Within MS1, Sr2ZrSnO6 (space group P4/mmm) is found to have a calculated lowest direct band-gap energy E_dir of 3.645 eV.

Experimentally, CrN (orthorhombic antiferromagnetic, Pnma) has an ordered moment of 2.36 μB (for Cr, neutron diffraction). CrN (space group I4/mmm) was studied in r2SCAN, where its max. atomic spin moment ms equals 2.526 Bohr magnetons.

Within CHGNet 0.3.0 (machine-learned potential), MoZrTi2O8 (space group P422) is found to have a stiffness matrix element C44 of 16.90 GPa, a Voigt-Reuss-Hill Poisson ratio ν_VRH of 0.421, a longitudinal wave velocity of the polycrystalline aggregate of 7.367 km/s, a transverse wave speed cT in a polycrystalline solid of 2.717 km/s and a θD from elastic constants of 417.1 K.

Experiment gives unstrained C (R-3m) a volume of 8.74 Å³/atom (diffraction). Within GFN1-xTB (tight binding), 3R graphite (C) (uniaxially strained by +1.2% along [1-100]) is found to have an average volume per atom of 8.6 Å3/atom.

Ta2WN3 (space group P3) was studied in r2SCAN, where its electronic density of states near the Fermi level (within about 0.4 eV) equals 0.398 states/eV per atom.

Within HSEsol, Pd12In3Sn (space group P4/mmm) is found to have an electronic density of states near the Fermi level (within about 0.4 eV) of 0.487 states/eV per atom.

TiV2NbO8 (space group C222) was studied in HSEsol, where its net spin moment equals 0.25 μB/atom.

BaCaGeS4 (space group P21/m) (uniaxially strained by -1% along [100]) was studied in r2SCAN, where its average volume per atom equals 25.5 Å3/atom.

Within HSE06, Ta2Nb7 (space group C2/m) (at a pressure of 2 GPa) is found to have an average volume per atom of 17.7 Å3/atom.

C4H10F4GeS2 (space group P21/c) (at 4.5 GPa) was studied in MS0 (remark: doubtful), where its directional harmonic mean hole mass ⟨1/mh*⟩⁻¹ equals 6.829 m0.

Experiment gives unstrained Sn2TiO4 (P42/mbc) a band gap of 1.5 eV (powder, surface photovoltage spectroscopy). Within DD-RSH-CAM, Sn2TiO4 (space group P42/mbc) (uniaxially strained by -1.5% along [110]) is found to have a calculated energy gap of 2.16 eV.

Within HSE06+D3(BJ), C11H15CuCl2N2O2 (space group P1) (at 4 GPa) is found to have a calculated energy gap of 1.49 eV.

Within r2SCAN, BaSrRu2O6 (space group Imm2) (uniaxially strained by +1.5% along [001]) is found to have an electronic density of states near the Fermi level (within about 0.2 eV) of 0.253 states/eV per atom, a spin polarization ratio near the Fermi energy of -82.59 %, a max. atomic spin moment ms of 1.413 Bohr magnetons, an energy difference ΔE with respect to the unstrained lattice of 1.825 meV/atom and a σ (uniaxial, tension positive) of 3.308 GPa.

TaRu2Al5 (space group I4/mmm) was studied in MACE-MPA-0 (machine-learned potential), where its average volume per atom equals 15.0 Å3/atom.

C10H8Br2Fe (space group P21) (at a pressure of 4 GPa) was studied in PET-OMat-S+D3(BJ) (machine-learned potential), where its softest optical mode frequency at q = 0 (negative if unstable) equals 51.84 cm-1.

C6H5FN2 (space group P-1) was studied in LDA, where its average volume per atom equals 9.2 Å3/atom.

Within r2SCAN+D3(BJ), Zr3S2Se2Te2 (space group P-3m1) (+1% biaxial strain in the (0001) plane) is found to have a lattice constant a of 3.846 angstrom, a cell parameter along the c axis of 18.76 angstrom, a density of 5.189 g/cm3, an average nearest-neighbor distance of 2.687 angstrom, a minimum distance from S to its nearest neighbors of 2.560 angstrom and a distance from S to its farthest first-shell neighbor of 2.560 angstrom.

PtAgO2 (space group P2/m) was studied in HSE06, where its calculated energy gap equals 1.66 eV.

Ag2CdCl4 (space group C2/m) was studied in HSE06, where its calculated energy gap equals 3.28 eV.

As2SO2 (space group C2) (+3% biaxial strain in the (001) plane) was studied in LDA, where its directional harmonic mean hole mass ⟨1/mh*⟩⁻¹ equals 1.121 m0.

Within vdW-DF2, Mg2SnSiN4 (space group I-42m) (+1% uniaxial strain along [001], other dimensions held) is found to have a strong-absorption onset (α = 10 μm⁻¹) of 3.433 eV, a reflectivity R(λ = 589 nm) of 18.75 %, a real refractive index (589 nm) of 2.525, an extinction coefficient κ (λ = 589 nm) of 0.073, a real refractive index (193 nm) of 2.362 and an extinction coefficient κ (λ = 193 nm) of 0.962.

C3H12AlN (space group R3m) (at a pressure of 3 GPa) was studied in PBEsol+D3(BJ)+SOC (remark: doubtful), where its CBM effective mass equals 1.65 m0.

Within optPBE-vdW, MoFe3B4 (space group Cc) is found to have a calculated energy gap of 0.00 eV.

RuNi4 (space group Immm) was studied in vdW-DF2, where its average volume per atom equals 12.4 Å3/atom.

Within rev-vdW-DF2, Pb2SbTaO6 (space group R-3) (at a pressure of 6 GPa) is found to have a softest optical mode frequency at q = 0 (negative if unstable) of -69.60 cm-1.

Within HSE06, ScSbS (space group P4/nmm) (+4.5% [001] uniaxial strain, lateral dimensions fixed) is found to have a calculated energy gap of 0.00 eV.

B2Al3N4P (space group I-4m2) was studied in GW (G0W0@HSE06), where its calculated lowest direct band-gap energy E_dir equals 2.628 eV.

InAl2GaAs2P2 (space group Cm) was studied in B3LYP, where its calculated lowest direct band-gap energy E_dir equals 2.037 eV and its median ħω of optical transitions equals 5.507 eV.

RhNiZnGa (space group F-43m) (ε_biax = +1.2% in the (110) plane) was studied in OFR2, where its average volume per atom equals 12.7 Å3/atom.

When YSe (Fm-3m) at ambient pressure is measured, the band gap is 0 eV (a metal, no gap). Within r2SCAN, NaCl-type YSe (at a pressure of 4.5 GPa) is found to have a calculated energy gap of 0.00 eV.

C8H18P2O4 (space group C2/m) was studied in rVV10, where its ΔHf equals -0.41 eV per atom.

KPF6 (space group R-3) (under +1.8% shear between [0001] and [11-20]) was studied in HSE06, where its calculated lowest direct band-gap energy E_dir equals 9.738 eV, its directional harmonic mean hole mass ⟨1/mh*⟩⁻¹ equals 4.457 m0, its energy difference ΔE with respect to the unstrained lattice equals 0.094 meV/atom and its tangential stress equals 0.124 GPa.